DFT results

HSE06@PBE gives a (110) slab of chalcopyrite magnesium silicon phosphide (8.1 Å thick) a calculated smallest direct gap of 1.841 eV. Experiment gives bulk MgSiP2 (I-42d) a band gap of 2.2 eV.

LDA (VWN) predicts that ThSc3As4 (Pm-3m) has a density of states within about 0.4 eV of the Fermi level of 0.294 states/eV per atom.

GGA-PBE gives hexagonal MgMn6Ga3As3 (No. 187) a net magnetic moment of 0.98 μB/atom.

GGA-PBE gives the (11-20) surface of ZnSiN2 (R3m) (4.6 Å film) a surface energy of 1.27 J/m2.

GGA-PBEsol predicts that Li replacing Cd (Li_Cd) in trigonal CdZn2S2Se (No. 156) (sublattice concentration 1/4) has a substitution energy of -0.71 eV.

vdW-DF-C09 predicts that the (100) surface of BaFe2P2O8 (P-1) (12.1 Å film) (remark: doubtful: it includes the strain energy of another functional's geometry) has a surface energy of 0.82 J/m2.

GGA-PBEsol predicts that Sb replacing Ti (Sb_Ti) in pyrophanite (manganese titanate) (No. 148) (sublattice concentration 1/8) has a calculated widest gap near the Fermi level of 0.468 eV and a calculated gap between filled and empty levels of 0.207 eV.

GGA-PBE predicts that a neutral Ti-site vacancy (V_Ti) (next to 2 C and 4 N) in orthorhombic Ti4CN3 (No. 65) (32-atom supercell, referenced to the pure elements) has a formation energy of 4.66 eV.

MACE-MPA-0 (machine-learned potential) predicts that a (10-11) slab of trigonal AgIn2 (No. 164) (8.1 Å thick) has a surface energy of 0.46 J/m2.

GGA-PBEsol predicts that Y replacing La (Y_La) in hexagonal LaMn2Li3 (No. 191) (sublattice concentration 1/6) has a density of states within about 0.4 eV of the Fermi level of 0.817 states/eV per atom, a spin polarisation near the Fermi level of 0.98 %, a net spin moment of the cell of 0.151 μB and a largest spin moment on one atom of 3.355 μB.

GGA-PBE predicts that a neutral native Ge interstitial (Ge_i) in monoclinic Sn2GeSiO8 (No. 5) (24-atom supercell, referenced to the pure elements) has a formation energy of 0.68 eV.

HSE06@PBE gives a (010) slab of orthorhombic In2AlP3 (No. 44) (12.2 Å thick) a calculated smallest direct gap of 2.303 eV.

r2SCAN meta-GGA gives the (001) surface of rock-salt PbSe (Fm-3m) (12.4 Å film) an ionization energy of 4.61 eV.

HSE06@PBE gives a sheet of 2H-PbI2 (P-3m1) (2 layers) a calculated smallest direct gap of 3.103 eV. In the lab, bulk PbI2 (P-3m1) shows a band gap of 2.3 eV.

r2SCAN meta-GGA predicts that a neutral Al-site vacancy (V_Al) (next to 4 Al, 5 Ta and 3 Ti) in monoclinic TiTaAl2 (No. 12) (36-atom supercell, referenced to the pure elements) has a formation energy of 3.12 eV.

GGA-PBE gives orthorhombic HYO2 (No. 31) a static dielectric constant of 13.0.

GFN1-xTB (tight binding) predicts that Bi replacing Si (Bi_Si) in trigonal Ge7Si (No. 156) (sublattice concentration 1/4) has a calculated gap between filled and empty levels of 0.000 eV.

r2SCAN meta-GGA predicts that the (110) surface of W (Im-3m) (11.3 Å film) (remark: doubtful: it includes the strain energy of another functional's geometry) has a surface energy of 3.53 J/m2. As measured, W (Im-3m) has a mean surface energy of 2.9 J/m².

GGA-PBE gives a (110) slab of fct iron platinum (11.4 Å thick) a net magnetic moment of 1.67 μB/atom.

WC gives TaPO5 (P4/nmm) a volume of 11.8 Å³/atom. Experiment gives TaPO5 (P21/c) a volume of 14.08 Å³/atom (diffraction).

r2SCAN meta-GGA gives trigonal Y3Ti5CdSi6 (No. 157) (remark: doubtful: it includes the strain energy of another functional's geometry) a formation energy of -0.47 eV/atom.

DFT-LDA predicts that monoclinic AgCd2CCl (No. 6) has a calculated widest gap near the Fermi level of 1.081 eV and a calculated gap between filled and empty levels of 1.081 eV.

DFT-LDA predicts that a sheet of hexagonal silicon carbide (SiC) (No. 187) (3-layer-thick film) has a calculated smallest direct gap of 1.678 eV. In the lab, bulk SiC (3C, F-43m) shows a smallest direct gap of 6.0 eV (298 K).

MACE-MPA-0 (machine-learned potential) gives a neutral Si-site vacancy (V_Si) in zinc-blende SiGe (in the silicon-rich limit, using a cell of 54 atoms) a formation energy of 2.04 eV.